Calculated properties

## L10 titanium monoaluminide
DFT (PBE) results
remark: without LO-TO splitting
maximum zone-center phonon frequency (no LO-TO splitting): 297 cm^-1

## orthorhombic Fe7Pt [#65]
DFT (PBEsol) results
net magnetization: 2.31 Bohr magnetons per atom

## tetragonal AgLiMnS2 [#119]
DFT (PBEsol) results
remark: not the ground state
E_f: -0.35 eV atom⁻¹

## trigonal SnTa4C3Ge2 [#156]
DFT (PBE) results
atomic volume: 17.4 Å^3/atom

## cubic Sr3CdF8 [#221]
PET-MAD-S 1.6 (machine-learned potential) results
E_f: -3.82 eV atom⁻¹

## MgSnO2 [Pm], at 2.5 GPa
PBE+D3(BJ) results
electron effective mass m*: 0.54 m0

## orthorhombic zirconium titanate [#51], -4.5% biaxial strain in the (001) plane
DFT (PBEsol) results
remark: without LO-TO splitting
maximum zone-center phonon frequency (no LO-TO splitting): 762 cm^-1
lab value: unstrained ZrTiO4 (alloy, Pbcn): highest zone-centre phonon = 799 cm⁻¹ (Raman spectroscopy)

## monoclinic NiB3C [#14]
DFT (PBE) results
unit-cell edge length a: 5.846 Å
unit-cell parameter b: 5.234 Å
c-axis length: 5.673 Å
lattice angle β of the conventional cell: 115.6 deg

## rhombohedral BNT [#146], -0.8% uniaxial strain along [0001]
DFT (r2SCAN) results
atomic volume: 11.7 Å^3/atom

## trigonal YLuO3 [#156], +0.8% uniaxial strain along [0001]
MACE-MPA-0 (machine-learned potential) results
atomic volume: 13.3 Å^3/atom

## CdHg2Zn3Se6 [Cm]
Stillinger-Weber (force field) results
compression modulus: 61 GPa

## Mg3Zn3STe5 [P3m1]
PET-OMat-S+D3(BJ) (machine-learned potential) results
VRH shear modulus G: 16.13 GPa
VRH Young's modulus: 43.27 GPa
elastic constant C11: 69.76 GPa
elastic constant C12: 38.40 GPa
elastic constant C13: 27.85 GPa
elastic constant C33: 81.79 GPa

## CuPt-ordered GaAlAs2 [R3m], at 1.5 GPa
DFT (PBEsol) results
atomic volume: 22.4 Å^3/atom

## Li6Cl5I [Cmmm]
DFT (PBEsol) results
mass density: 2.645 g cm⁻³
average nearest-neighbor distance ⟨d_NN⟩: 2.509 Å
unit-cell edge length a: 5.286 Å
unit-cell parameter b: 15.58 Å
c-axis length: 5.271 Å
mean Li-site bond distance (CN = 6): 2.627 Å

## marcasite-type iron diphosphide [#58], +1.5% biaxial strain in the (001) plane
GW (G0W0@PBE) results
computed smallest direct gap: 0.941 eV

## trigonal Al3SbAs2 [#156]
DFT (r2SCAN) results
electron effective mass m*: 0.33 m0